First-principles data

formula	symmetry	case	expt.	theory	remark	result
Ga4AlPN6	R3	on the lattice of Ga4AlBN6	-	GGA-PBEsol	doubtful	hole effective mass (harmonic mean over directions) 4.428 m0
PtNi7	P-6m2	-	-	MS-B86bl	-	electronic DOS in a window of about ±0.2 eV centered on the Fermi energy 1.196 states/eV per atom; spin polarisation near the Fermi level -71.43 %; maximum site-projected spin moment 0.827 μ_B
ZrTa3C3Si	R3m	-	-	DFT-LDA	doubtful: it includes the strain energy of another functional's geometry	formation energy from the elements -0.67 eV per atom
Ag3AsSe4	P-43m	-	-	HSE	doubtful	electronic DOS in a window of about ±0.2 eV centered on the Fermi energy 0.098 states/eV per atom
Cd3SnSi2O8	C2/m	-	-	BEEF-vdW	-	median optical transition energy E_med 6.654 eV
InGeTe3	P-31m	-	-	GW (G0W0@PBEsol)	-	calculated bandgap energy 0.81 eV
TaW3S5Te3	P3m1	-	-	r²SCAN+D3(BJ)	-	electronic DOS in a window of about ±0.4 eV centered on the Fermi energy 0.211 states/eV per atom
Rb2N2F	C2/m	-	-	PET-MAD-S 1.6 (machine-learned potential)	-	K0 23 GPa
AuCu7	Fm-3m	-	-	EAM (force field)	-	polycrystalline longitudinal elastic wave velocity vl 3.695 km/s; transverse acoustic velocity vT in polycrystalline form 1.582 km/s; Debye characteristic temperature from elastic data 229.3 K
Ni3Fe	I4/mmm	-	Ni3Fe (Pm-3m): volume = 11.14 Å³/atom (diffraction)	EAM (force field)	-	mean atomic volume 11.1 A^3/atom
SrPd2AsP3	Imm2	+0.8% biaxial strain in the (010) plane	-	r²SCAN	-	lattice parameter a 5.732 Å; unit cell dimension b 6.972 Å; lattice parameter c 7.179 Å; ρ 5.421 g/cm³; mean nearest-neighbour distance 2.416 Å; minimum first-shell distance around As 2.296 Å
Zr4PtIn3	P4/mmm	-	-	GGA-PBEsol	-	elastic stiffness constant C33 162.8 GPa; elastic stiffness constant C44 82.85 GPa; ν_VRH 0.298; polycrystalline longitudinal elastic wave velocity vl 4.458 km/s; transverse acoustic velocity vT in polycrystalline form 2.390 km/s; Debye characteristic temperature from elastic data 290.9 K
AlGa6As7	R3m	-	-	GGA-PBEsol	-	hole effective mass (harmonic mean over directions) 0.087 m0
V2WNb2	R-3m	-	-	MACE-MPA-0 (machine-learned potential)	-	elastic stiffness constant C44 67.73 GPa; ν_VRH 0.430; polycrystalline longitudinal elastic wave velocity vl 4.890 km/s; transverse acoustic velocity vT in polycrystalline form 1.710 km/s; Debye characteristic temperature from elastic data 230.0 K
Nb7Ni	R-3m	+1% uniaxial strain along [11-20]	-	GGA-PBEsol	-	electronic DOS in a window of about ±0.4 eV centered on the Fermi energy 0.969 states/eV per atom; strain energy Es 0.784 meV/atom; stress along the uniaxial loading direction (positive for tension) 1.406 GPa
wurtzite InAs	P63mc	+1.6% biaxial strain in the (10-10) plane	-	HSE	doubtful: the k-mesh, or the interpolation on it, may be too coarse	strain energy Es 6.011 meV/atom; average in-plane stress (tensile positive) 2.185 GPa
BaCaGeS4	P21/m	-	-	r²SCAN	-	mean atomic volume 25.7 A^3/atom
Pb2CdSnSe2S2	Pm	-	-	MS-B86bl	doubtful: it includes the strain energy of another functional's geometry	formation energy from the elements -0.38 eV per atom
MgLa2ZrO6	R-3	+1% biaxial strain in the (0001) plane	-	HSE06+BSE	doubtful	binding energy E_bind of the lowest momentum-direct exciton 0.676 eV; lowest optically allowed excitonic transition energy 5.350 eV
FeCuGa2	P4/mmm	-	-	BEEF-vdW	-	electronic DOS in a window of about ±0.2 eV centered on the Fermi energy 0.614 states/eV per atom; average vF 3.719 10⁵ m/s; spin polarisation near the Fermi level -47.79 %; maximum site-projected spin moment 1.836 μ_B
C24H18N6	P-1	+2.4% biaxial strain in the (010) plane	-	rVV10	doubtful: the gap is so narrow that the bands may be crossed or inverted	calculated lowest direct band-gap energy E_dir 0.156 eV
Ti3Sn	Pm-3m	on the lattice of Sc3Sn	-	WC	doubtful	elastic stiffness constant C11 38.94 GPa; elastic stiffness constant C12 52.38 GPa; elastic stiffness constant C44 30.21 GPa
La2NTeF	C2/m	-	-	PET-MAD-S 1.6 (machine-learned potential)	-	K0 64 GPa
CrNi3	Pmmm	-	-	GGA-PBEsol	-	mean atomic volume 10.5 A^3/atom